Calculated properties

At the PBEsol level, thortveitite-type Mg2As2O7 in C2/m (-1% uniaxial strain along [010]) shows an effective mass of electrons of 0.40 m_0.

According to HSE06+D3, B2S2O9 in C2 (pressure: 1.5 GPa) has a cell length a of 7.751 angstrom, a lattice parameter b of 4.152 angstrom, a c-axis length of 8.366 angstrom, a crystal density of 2.845 g/cc, an avg. NN distance rNN of 1.432 angstrom and a min. S–1NN distance of 1.389 angstrom. Measurements on B2S2O9 (C2) find a = 7.76, b = 4.166, c = 8.613 Å (quoted from Logemann and Wickleder, on the paper's own axes).